| crystal | space group | system | method | remark | result | measured |
|---|---|---|---|---|---|---|
| yttrium orthoferrite | R-3c | - | DFT (LDA) | doubtful | energy of formation -2.79 eV per atom | - |
| Cd₂NF | I4₁/amd | - | MS0 | - | energy of formation -0.44 eV per atom | - |
| MgSnSe2 | P-3m1 | - | vdW-DF3-opt2 | - | energy of formation -0.83 eV per atom | - |
| orthorhombic platinum silicide | - | - | DFT-PBEsol | - | longest distance from Pt to its first shell of neighbours 2.899 Å | - |
| NaIrS2 | P3m1 | - | DFT-PBEsol | - | energy of formation -0.66 eV per atom | - |
| Bi₂OSe₂ | C2/m | - | r2SCAN+D3(BJ) | - | volume 25.3 Å³ per atom | - |
| Zr₃NbN₄ | Pmm2 | - | DFT-PBEsol | - | resistivity at 300 K 20.7 μΩ cm | - |
| K₃In₂Br₅ | I4/mmm | - | DFT-r2SCAN | - | lowest optical phonon at the zone centre (negative if imaginary) 11.79 cm⁻¹; mean electronic relative permittivity 3.724; long-wavelength refractive index (mean over directions) 1.930 | - |
| 8H-SiC | P63mc | - | GFN1-xTB (tight binding) | - | calculated band gap 2.16 eV | band gap = 2.86 eV (8H, indirect, exciton gap) |
| Ba2N | P4/nmm | on the lattice of Ba2O | DFT-HSE06 | without LO-TO splitting | top optical phonon 519 cm⁻¹ | - |
| V₆GaSb | Pm-3 | - | PET-OMat-S (machine-learned potential) | - | volume 14.5 Å³ per atom | - |
| AgGaCl3Br | P1 | - | SevenNet-0+D3(BJ) (machine-learned potential) | - | energy of formation -1.01 eV per atom | - |
| tetragonal rutile vanadium dioxide | - | - | SOGGA | - | net moment 0.33 μB per atom | - |
| SnGe5N8 | F-43m | +1.6% biaxial strain in the (001) plane | DFT (LDA) | - | calculated band gap 1.95 eV | - |
| H2InI2Br3 | P1 | - | MACE-MPA-0+D3(BJ) (machine-learned potential) | - | volume 32.8 Å³ per atom | - |
| CdFCl | R-3m | - | r2SCAN+D3(BJ) | - | volume 18.9 Å³ per atom | - |
| Ti₄AuAsO₂ | P-6m2 | - | DFT-r2SCAN | - | density of states within about 0.2 eV of the Fermi level 0.443 states/eV per atom | - |
| Mn₃ZnO₄ | P-43m | - | DFT-HSE06 | not the ground state | longitudinal speed of sound in a polycrystal 6.020 km/s; transverse speed of sound in a polycrystal 2.557 km/s; elastic Debye temperature 364.4 K | - |
| LaAlSi | P-6m2 | - | DFT (LDA) | - | volume 21.8 Å³ per atom | - |
| InGaSeTe | P3m1 | biaxial ε_∥ = -0.5%, (0001) plane | HSE06+D3 | - | calculated smallest direct gap 0.953 eV; energy relative to the unstrained cell 0.548 meV/atom; mean in-plane stress, positive in tension -0.363 GPa | - |
| AcAgOTe | P4/nmm | - | TM | - | mean electron mass 0.20 electron masses | - |
| Mo2Rh | Cmme | - | DFT-HSE06 | - | energy of formation 0.01 eV per atom | - |
| AgAl | P2/m | - | r2SCAN+SOC | - | volume 16.4 Å³ per atom | AgAl (R-3m): volume = 17.18 Å³/atom (diffraction) |
| GaAl₃As₃Sb | P3m1 | biaxial ε_∥ = -1.2%, (0001) plane | DFT-r2SCAN | - | lowest optical phonon at the zone centre (negative if imaginary) 47.14 cm⁻¹ | - |
| PtBiTe | Pmn2₁ | - | DFT-PBEsol | - | elastic Debye temperature 178.9 K | - |
| ordered Mg₀.₅Zn₀.₅O | P-4m2 | - | DFT (LDA) | - | energy of mixing from ZnO and MgO in the F-43m structure -12.40 meV/atom | - |
| Mg₂Y₆Ga₃Si | I4mm | biaxial ε_∥ = -2.4%, (001) plane | MACE-MPA-0 (machine-learned potential) | - | energy relative to the unstrained cell 2.804 meV/atom; mean in-plane stress, positive in tension -0.606 GPa | - |
| Ti₂Ag₂Cu₂InAl | P-4m2 | - | BEEF-vdW | - | energy of formation -0.04 eV per atom | - |
| W2RuN | P-6m2 | - | PET-OMat-S (machine-learned potential) | without LO-TO splitting | top optical phonon 461 cm⁻¹ | - |
| TaSn | Cmmm | - | DFT-PBEsol | - | volume 22.6 Å³ per atom | - |
| β1-divanadium hydride | - | - | DFT-PBEsol | - | volume 9.3 Å³ per atom | - |
| ScHfO₂ | P6₃/mmc | - | DFT-r2SCAN | - | calculated band gap 0.00 eV | - |